hybrid DFT (HSE06) gives AuKRb2Se2 [R3m, No. 160] a theoretical E_gap of 2.83 eV.
r2SCAN+rVV10 predicts that FeBrF [Cmmm] has an E_form of -1.46 eV per atom.
r2SCAN+rVV10 gives AcBr6Cs2Li [Fm-3m, No. 225] a cell volume per atom of 36.6 A^3/atom.
HSEsol predicts that Li3NaSe4Ti [P-43m, No. 215] has a net magnetization of 0.00 μB per atom.
DFT (r2SCAN) gives FeMn2Sn3 [Cmmm, No. 65] a net magnetization of 0.00 μB per atom.
GW (G0W0@r2SCAN) predicts that Be2F8LiNa2Rb [P-3m1, No. 164] has a theoretical E_gap of 12.39 eV.
diffusion Monte Carlo on cohesion (with LDA's fixed nodes) predicts that P4S3 [R3m] has an E_coh (DMC) of 3.28 eV per atom.
the Bethe-Salpeter equation (on r2SCAN's bands) predicts that Br7ClNb2 [Cc, No. 9] (gap: HSE06) has a BSE binding energy of the lowest singlet exciton of 0.636 eV and an exciton singlet–triplet splitting of 302.1 meV.
hybrid DFT (HSE06) gives FeSe3TeZn3 [Pmm2, No. 25] a theoretical smallest direct gap of 2.37 eV.
DFT (r2SCAN) gives PdPb9 [I4/m] a net magnetization of 0.00 μB per atom.
PBEsol+DMFT at 600 K gives wurtzite MnO a magnetic-ion share of the DMFT DOS at the gap edge where that share is smaller (0 if gapless or if a wide band sets the gap) of 0.0 %.
r2SCAN+U predicts that F11K4Mn3 [Pm, No. 6] has a net magnetization of 0.22 μB per atom.
r2SCAN+U predicts that ClF5Mo2 [I-4m2, No. 119] has an E_form of -2.50 eV per atom.
hybrid DFT (HSE06) predicts that ErLiS2 [P-3m1, No. 164] (remark: 4f levels left out) has a theoretical smallest direct gap of 3.45 eV.
DFT (PBE) predicts that Na2AgSb [Cmcm] has a cell volume per atom of 26.9 A^3/atom. In experiments on Na2AgSb (Cmcm), the volume is 26.50 Å³/atom (diffraction).
DD-r2SCANH with spin-orbit coupling predicts that Br5CdCs3 [I4/mcm, No. 140] has a DD-r2SCANH minimum direct gap minus fundamental gap of 0.00 eV.